Simulation summary

PET-MAD-S 1.6 (machine-learned potential) run on PbGe₅ [C2/m], -1.5% [100] uniaxial strain finished: volume = 25.7 Å³/atom
DFT (PBE) run on Be₂HgS₃ [P6₃mc] finished: bulk modulus = 72 GPa
DFT (r2SCAN) run on PbSi₂ [P3m1] finished: density of states within about 0.4 eV of the Fermi level = 0.156 states/eV per atom
DFT (PBE) run on 4H-copper finished: density = 8.734 g/cm³, mean distance to the nearest neighbour = 2.569 Å, lattice constant a = 2.569 Å, lattice constant c = 8.453 Å, mean distance from the Cu site to its 12 nearest neighbours = 2.576 Å [measured: Cu (cubic, Fm-3m): density = 8.96 g/cm³ (298 K)]
DFT (PBEsol) run on HgCd₂STe₂ [Imm2], +1.6% [001] uniaxial strain, lateral dimensions fixed finished: calculated band gap = 0.00 eV
DFT (r2SCAN) run on AlIn₃N₃As [P3m1] finished: formation energy = -0.23 eV/atom
PET-OMat-S+D3(BJ) (machine-learned potential) run on Sb₄SeTe₅ [Cm] finished: volume = 30.5 Å³/atom
DFT (PBE) run on Ni₄YAs₂ [P4₂/mnm] finished: magnetic moment = 0.00 μB/atom
DFT (PBEsol) run on Sn₃Ga₃CaSr₂H₃ [R3] (remark: doubtful) finished: electron effective mass = 0.30 m_e
GW (G0W0 from PBE) run on AlGaCu₂O₄ [P2/m] finished: calculated band gap = 2.44 eV [measured: CuAl0.5Ga0.5O2 (alloy, R-3m): band gap = 2.84 eV (optical absorption)]
DFT (PBEsol) run on AlGa₂In₃P₆ [P3m1], +1.2% isotropic strain within the (0001) plane finished: strain normal to the (0001) plane = -0.573 %
DFT (PBE) run on PbSrGe₂O₆ [P4/mmm], +2.25% [001] uniaxial strain finished: density of states within about 0.2 eV of the Fermi level = 0.015 states/eV per atom
DFT (r2SCAN) run on BaSb₂ [P2₁/m], +1.5% isotropic strain within the (001) plane finished: volume = 36.7 Å³/atom
PET-OMAD-S (machine-learned potential) run on Mo₄NbTi [P2/m] finished: volume = 15.6 Å³/atom
optB88-vdW run on CsCl-type IrAl finished: volume = 13.7 Å³/atom
DFT (PBE) run on Na₃SbSeS₃ [R3m], -0.75% isotropic strain within the (0001) plane finished: hole mass (harmonic mean over directions) = 0.961 m_e, energy relative to the unstrained cell = 0.296 meV/atom, mean in-plane stress, positive in tension = -0.258 GPa